{"formula": "SnGe₂STe₂", "sg": "P3m1, No. 156", "xc": "r2SCAN meta-GGA", "remark": "doubtful", "mean lattice thermal conductivity at 300 K [W/(m K)]": 1.734, "lattice thermal conductivity across the c axis at 300 K [W/(m K)]": 2.210, "lattice thermal conductivity along the c axis at 300 K [W/(m K)]": 0.781, "mean lattice thermal conductivity at 300 K with a single isotope of each element [W/(m K)]": 1.756}
{"formula": "LiPN₂", "sg": "I4̄2d, No. 122", "xc": "PET-OMat-S+D3(BJ) (machine-learned potential)", "mean lattice thermal conductivity at 300 K [W/(m K)]": 46.55, "lattice thermal conductivity across the c axis at 300 K [W/(m K)]": 45.42, "lattice thermal conductivity along the c axis at 300 K [W/(m K)]": 48.80, "mean lattice thermal conductivity at 300 K with a single isotope of each element [W/(m K)]": 48.86}
{"formula": "InAl₂P₃", "sg": "I4̄m2, No. 119", "case": "+2% uniaxial strain along [001]", "xc": "PET-OMat-S (machine-learned potential)", "mean lattice thermal conductivity at 300 K [W/(m K)]": 29.35, "lattice thermal conductivity across the c axis at 300 K [W/(m K)]": 34.48, "mean lattice thermal conductivity at 300 K with a single isotope of each element [W/(m K)]": 29.42}
{"formula": "ScCu₂GaO₄", "sg": "P3̄m1, No. 164", "case": "+0.75% biaxial strain in the (0001) plane", "xc": "PET-OMat-S (machine-learned potential)", "mean lattice thermal conductivity at 300 K [W/(m K)]": 11.18, "lattice thermal conductivity across the c axis at 300 K [W/(m K)]": 8.924, "lattice thermal conductivity along the c axis at 300 K [W/(m K)]": 15.69, "mean lattice thermal conductivity at 300 K with a single isotope of each element [W/(m K)]": 11.35}
{"formula": "ordered Sc₀.₅Al₀.₅N", "sg": "I4₁/amd, No. 141", "case": "at 8 GPa", "xc": "DFT (PBEsol)", "remark": "doubtful", "mean lattice thermal conductivity at 300 K [W/(m K)]": 14.22, "lattice thermal conductivity across the c axis at 300 K [W/(m K)]": 13.37, "lattice thermal conductivity along the c axis at 300 K [W/(m K)]": 15.93, "mean lattice thermal conductivity at 300 K with a single isotope of each element [W/(m K)]": 14.23}
{"formula": "IGZO", "sg": "R3m, No. 160", "case": "+2% biaxial strain in the (0001) plane", "xc": "PET-OMat-S (machine-learned potential)", "mean lattice thermal conductivity at 300 K [W/(m K)]": 11.16, "lattice thermal conductivity across the c axis at 300 K [W/(m K)]": 12.69, "lattice thermal conductivity along the c axis at 300 K [W/(m K)]": 8.112, "mean lattice thermal conductivity at 300 K with a single isotope of each element [W/(m K)]": 11.32}
{"formula": "ordered MgSe₀.₅S₀.₅", "sg": "P4̄m2, No. 115", "case": "4 + 4 superlattice", "xc": "PET-OMat-S (machine-learned potential)", "mean lattice thermal conductivity at 300 K [W/(m K)]": 10.98, "lattice thermal conductivity across the c axis at 300 K [W/(m K)]": 12.95, "lattice thermal conductivity along the c axis at 300 K [W/(m K)]": 7.050, "mean lattice thermal conductivity at 300 K with a single isotope of each element [W/(m K)]": 11.54}
{"formula": "ordered Mg₀.₇₅Zn₀.₂₅Se", "sg": "R3̄m, No. 166", "case": "at 5 GPa", "xc": "PET-OMat-S (machine-learned potential)", "mean lattice thermal conductivity at 300 K [W/(m K)]": 2.331, "lattice thermal conductivity across the c axis at 300 K [W/(m K)]": 2.258, "lattice thermal conductivity along the c axis at 300 K [W/(m K)]": 2.476, "mean lattice thermal conductivity at 300 K with a single isotope of each element [W/(m K)]": 2.361}
{"formula": "2H-InCuO2", "sg": "P63/mmc", "xc": "DFT (PBEsol)", "mean lattice thermal conductivity at 300 K [W/(m K)]": 26.06, "lattice thermal conductivity across the c axis at 300 K [W/(m K)]": 22.52, "lattice thermal conductivity along the c axis at 300 K [W/(m K)]": 33.15, "mean lattice thermal conductivity at 300 K with a single isotope of each element [W/(m K)]": 26.61}
{"formula": "zinc-blende mercuric selenide", "xc": "DFT (PBEsol)", "mean lattice thermal conductivity at 300 K [W/(m K)]": 1.591, "mean lattice thermal conductivity at 300 K with a single isotope of each element [W/(m K)]": 1.596, "measured": "thermal conductivity = 1 W/(m K) (300 K)"}
{"formula": "Zn₃S₂Te", "sg": "I4̄m2, No. 119", "case": "-1% uniaxial strain along [001]", "xc": "r2SCAN meta-GGA", "mean lattice thermal conductivity at 300 K [W/(m K)]": 12.19, "lattice thermal conductivity across the c axis at 300 K [W/(m K)]": 14.00, "mean lattice thermal conductivity at 300 K with a single isotope of each element [W/(m K)]": 12.84}
{"formula": "ZnHfN₂", "sg": "I4̄2d, No. 122", "xc": "r2SCAN meta-GGA", "mean lattice thermal conductivity at 300 K [W/(m K)]": 21.58, "lattice thermal conductivity across the c axis at 300 K [W/(m K)]": 20.83, "lattice thermal conductivity along the c axis at 300 K [W/(m K)]": 23.09, "mean lattice thermal conductivity at 300 K with a single isotope of each element [W/(m K)]": 22.84}
{"formula": "lautite (CuAsS)", "sg": "Pnma, No. 62", "xc": "PET-OMAD-S (machine-learned potential)", "mean lattice thermal conductivity at 300 K [W/(m K)]": 6.174, "mean lattice thermal conductivity at 300 K with a single isotope of each element [W/(m K)]": 6.205}
{"formula": "tungstenite (tungsten disulphide)", "sg": "P6₃/mmc, No. 194", "case": "+0.75% uniaxial strain along [11-20]", "xc": "PET-OMat-S+D3(BJ) (machine-learned potential)", "mean lattice thermal conductivity at 300 K [W/(m K)]": 126.0, "lattice thermal conductivity across the c axis at 300 K [W/(m K)]": 187.8, "lattice thermal conductivity along the c axis at 300 K [W/(m K)]": 2.611, "mean lattice thermal conductivity at 300 K with a single isotope of each element [W/(m K)]": 174.3, "measured": "unstrained WS2 (P63/mmc): thermal conductivity = 53 W/(m K) (bilayer), thermal conductivity = 124 W/(m K) (in the basal plane, 295 K), thermal conductivity = 2.9 W/(m K) (along c, 295 K, frequency-domain thermoreflectance)"}
{"formula": "zinc-blende BeS", "sg": "F-43m", "xc": "r2SCAN meta-GGA", "mean lattice thermal conductivity at 300 K [W/(m K)]": 150.2, "mean lattice thermal conductivity at 300 K with a single isotope of each element [W/(m K)]": 163.5}
{"formula": "ZnGeO3", "sg": "R32", "xc": "PET-OMAD-S (machine-learned potential)", "mean lattice thermal conductivity at 300 K [W/(m K)]": 6.133, "lattice thermal conductivity across the c axis at 300 K [W/(m K)]": 5.388, "lattice thermal conductivity along the c axis at 300 K [W/(m K)]": 7.622, "mean lattice thermal conductivity at 300 K with a single isotope of each element [W/(m K)]": 6.226}
{"formula": "ordered In₀.₅Ga₀.₅N", "sg": "P3m1, No. 156", "case": "at 3 GPa", "xc": "PET-OMAD-S (machine-learned potential)", "mean lattice thermal conductivity at 300 K [W/(m K)]": 76.22, "lattice thermal conductivity across the c axis at 300 K [W/(m K)]": 81.11, "lattice thermal conductivity along the c axis at 300 K [W/(m K)]": 66.45, "mean lattice thermal conductivity at 300 K with a single isotope of each element [W/(m K)]": 79.91}
{"formula": "Mg2SiO4", "sg": "P-3m1", "xc": "r2SCAN meta-GGA", "mean lattice thermal conductivity at 300 K [W/(m K)]": 9.498, "lattice thermal conductivity across the c axis at 300 K [W/(m K)]": 6.561, "lattice thermal conductivity along the c axis at 300 K [W/(m K)]": 15.37, "mean lattice thermal conductivity at 300 K with a single isotope of each element [W/(m K)]": 9.690, "measured": "Mg2SiO4 (forsterite, Pnma): thermal conductivity = 5.573 W/(m K), thermal conductivity = 3.3 W/(m K) (ceramic), thermal conductivity = 3 W/(m K) (ceramic, approximate typical value)"}
{"formula": "AlGaP2", "sg": "P-4m2", "case": "4 + 4 superlattice", "xc": "DFT (PBEsol)", "mean lattice thermal conductivity at 300 K [W/(m K)]": 40.18, "lattice thermal conductivity across the c axis at 300 K [W/(m K)]": 46.84, "mean lattice thermal conductivity at 300 K with a single isotope of each element [W/(m K)]": 41.44}
{"formula": "Cd₂ZnSe₃", "sg": "I4̄m2, No. 119", "case": "at 3 GPa", "xc": "PET-OMat-S+D3(BJ) (machine-learned potential)", "mean lattice thermal conductivity at 300 K [W/(m K)]": 2.748, "lattice thermal conductivity across the c axis at 300 K [W/(m K)]": 3.105, "mean lattice thermal conductivity at 300 K with a single isotope of each element [W/(m K)]": 2.783, "measured": "Cd2ZnSe3 (alloy, P63mc) at ambient pressure: thermal conductivity = 2.449 W/(m K) (295 K, photopyroelectric diffusivity and effusivity)"}
{"formula": "AlSb", "sg": "F-43m", "case": "at 3 GPa", "xc": "PET-OMAD-S (machine-learned potential)", "mean lattice thermal conductivity at 300 K [W/(m K)]": 41.63, "mean lattice thermal conductivity at 300 K with a single isotope of each element [W/(m K)]": 42.68, "measured": "AlSb (F-43m) at ambient pressure: thermal conductivity = 57 W/(m K) (300 K, handbook value)"}
{"formula": "ordered Hg₀.₂₅Zn₀.₇₅Se", "sg": "R3m, No. 160", "xc": "r2SCAN meta-GGA", "remark": "doubtful", "mean lattice thermal conductivity at 300 K [W/(m K)]": 2.158, "lattice thermal conductivity along the c axis at 300 K [W/(m K)]": 0.769, "mean lattice thermal conductivity at 300 K with a single isotope of each element [W/(m K)]": 2.226}
{"formula": "niobium oxide arsenate", "sg": "P4/n, No. 85", "xc": "r2SCAN meta-GGA", "remark": "doubtful: two programs disagree under PBEsol", "mean lattice thermal conductivity at 300 K [W/(m K)]": 9.535, "lattice thermal conductivity across the c axis at 300 K [W/(m K)]": 11.18, "mean lattice thermal conductivity at 300 K with a single isotope of each element [W/(m K)]": 9.544}
{"formula": "InAl₂NP₂", "sg": "I4̄m2, No. 119", "case": "+1.5% shear strain between [100] and [001]", "xc": "PET-OMAD-S (machine-learned potential)", "mean lattice thermal conductivity at 300 K [W/(m K)]": 12.35, "lattice thermal conductivity across the c axis at 300 K [W/(m K)]": 15.58, "mean lattice thermal conductivity at 300 K with a single isotope of each element [W/(m K)]": 12.37}